Calculated properties

As measured, Bi2O2Se (I4/mmm) has a volume of 18.49 Å³/atom (diffraction). With DFT (PBEsol), we obtain for bismuth oxyselenide [I4/mmm, #139] a volume of 18.2 Å³/atom.
Calculations on SnSiO4 [I41/a, #88] with DFT (PBE) yield a volume of 10.1 Å³/atom.
With revPBE+D3(BJ), we obtain for Al4AsP3 [P-43m, #215] a volume of 20.5 Å³/atom.
With DFT (PBEsol), we obtain for a neutral C monovacancy (V_C) (next to 1 Si) in SnCSi [P3m1, #156] (24-atom cell, chemical potentials of the pure elements) an E_f of 0.27 eV.
With DFT (PBEsol), we obtain for an Al-for-Ge substitution (Al_Ge) in alpha-cristobalite germania [P41212, #92] (site fraction 1/8) a total spin moment m_s of the cell of 1 μB and a largest local spin magnetic moment μ_spin of 0.163 μB.
In experiments on SiO2 (P42/mnm), the volume is 7.76 Å³/atom (diffraction). Calculations on stishovite (silicon dioxide) with DFT (PBEsol) yield a volume of 7.9 Å³/atom.
Calculations on a potassium hexafluoroarsenate(11-20) slab [R-3, #148] (7.4 Å slab) with HSE06@PBE yield an electron affinity (EA) of 3.32 eV.
Calculations on a TiAu2(001) slab [I4/mmm, #139] (8.5 Å slab) with DFT (PBE) (remark: doubtful) yield a work function of 4.86 eV.